Simulation summary

Within PBEsol, IrCoSi<sub>2</sub> (space group P2<sub>1</sub>) is found to have a formation energy of -0.7 eV per atom. Within PBE, In<sub>3</sub>AlSb<sub>3</sub>As (space group Pmmm) (-0.8% strain applied along the [100] axis) is found to have a density of states within about 0.2 eV of the Fermi level of 0.492 states/eV per atom, an energy relative to the unstrained cell of 0.306 meV/atom and a uniaxial stress, positive in tension of -0.440 GPa. Within PBEsol, KLaNbO6Ti (space group F-43m, #216) (at the lattice parameters of KLaZrNbO6) is found to have a density of states within about 0.2 eV of the Fermi level of 0.240 states/eV per atom. WVC2 (space group Pmm2) (-0.75% biaxial strain in the (100) plane) was studied in revPBE, where its density of states within about 0.2 eV of the Fermi level equals 0.751 states/eV per atom, its mean Fermi velocity equals 2.928 10⁵ m/s, its energy relative to the unstrained cell equals 2.305 meV/atom and its mean in-plane stress, positive in tension equals -5.095 GPa. In5P4As (space group R3m) (+4.5% shear strain between [0001] and [1-100]) was studied in PBEsol (remark: doubtful: the gap is so narrow that the bands may be inverted), where its mean electron effective mass equals 0.03 electron masses. Within PBEsol, SnAsGe<sub>2</sub> (space group Pmm2) (under an applied pressure of 4 GPa) is found to have a lattice constant a of 5.277 Å, a lattice constant b of 5.301 Å, a lattice constant c of 2.838 Å, a density of 7.089 g/cm³, a mean distance to the nearest neighbour of 2.714 Å and a shortest distance from Ge to its first shell of neighbours of 2.691 Å. Within PET-OMAD-S (machine-learned potential), ordered Sn<sub>0.4</sub>Si<sub>0.6</sub>C (space group R3m) (remark: doubtful: it includes the strain energy of another functional's geometry) is found to have a formation energy of 0.7 eV per atom. Within r2SCAN, α-WB (space group I41/amd) (+1.6% biaxial strain in the (001) plane, other dimensions held) is found to have a mean distance to the nearest neighbour of 2.132 Å, a shortest distance from W to its first shell of neighbours of 2.353 Å and a longest distance from W to its first shell of neighbours of 2.483 Å. K2AuSbCl6 (space group Fm-3m) (on the lattice of K2AgSbCl6) was studied in mBJ, where its computed smallest direct gap equals 2.030 eV. Experimentally, LaN (Fm-3m) has a Debye temperature of 300 K (B1, calorimetric, computed per mole of metal atoms, not per mole of all atoms, low-temperature specific heat). rocksalt LaN (space group Fm-3m) was studied in LDA, where its longitudinal speed of sound in a polycrystal equals 5.805 km/s, its transverse speed of sound in a polycrystal equals 3.278 km/s and its elastic Debye temperature equals 414.2 K. PbSiC<sub>2</sub> (space group P3m1) ((10-10)-plane biaxial strain: -1.5%) was studied in LDA, where its computed smallest direct gap equals 0.978 eV. Experiment gives W0.5Mo0.5S2 (alloy, 2H, P63/mmc) a smallest direct gap of 1.94 eV (80 K, reflectance spectroscopy). Within PBEsol, ordered W<sub>0.5</sub>Mo<sub>0.5</sub>S<sub>2</sub> (space group P-6m2) is found to have a computed smallest direct gap of 1.493 eV. Within PET-OMAD-S (machine-learned potential), TaWC<sub>2</sub> (space group P4/mmm) is found to have a lowest optical phonon at the zone centre (negative if imaginary) of -96.12 cm⁻¹. HfZrO4 (space group P21/c) was studied in PBE, where its density equals 7.144 g/cm³, its mean distance to the nearest neighbour equals 2.106 Å, its lattice constant a equals 5.868 Å, its lattice constant b equals 4.887 Å, its lattice constant c equals 5.867 Å and its β of the conventional cell equals 112.8 °. Ge2HfSiO6 (space group I4mm) (at 6 GPa) was studied in LDA, where its mean electron effective mass equals 0.37 electron masses. Within PBE+D3(BJ), CdSiN<sub>2</sub> (space group R3m) is found to have an elastic constant C44 of 48.14 GPa. BaPbZr<sub>2</sub>O<sub>6</sub> (space group Amm2) (+2.4% biaxial strain parallel to (001), zero out-of-plane strain) was studied in PBEsol (remark: doubtful), where its energy relative to the unstrained cell equals 17.63 meV/atom. Within PBEsol, TaRuIrCo (space group Pmmm) is found to have a formation energy of -0.4 eV per atom. GeSi<sub>5</sub> (space group I-4m2) was studied in PBE, where its computed smallest direct gap equals 0.618 eV. Sr<sub>2</sub>ZrTaO<sub>6</sub> (space group P4/mmm) was studied in SevenNet-0 (machine-learned potential), where its lowest optical phonon at the zone centre (negative if imaginary) equals -27.40 cm⁻¹. In the lab, HgS (F-43m) shows a volume of 25.05 Å³/atom (diffraction). Within LDA, HgS (space group Cmc2<sub>1</sub>) is found to have a volume of 25 Å³ per atom. Within PET-OMAD-S+D3(BJ) (machine-learned potential), SrPbAsI (space group Pmm2) is found to have a formation energy of -0.6 eV per atom. Within r2SCAN, ordered HgSe<sub>0.5</sub>Te<sub>0.5</sub> (space group Pmmm) is found to have a volume of 26 Å³ per atom. Within PBEsol, Sn2Te3S (space group R-3m) (on the lattice of Sn2Se3S) is found to have a density of states within about 0.4 eV of the Fermi level of 0.512 states/eV per atom.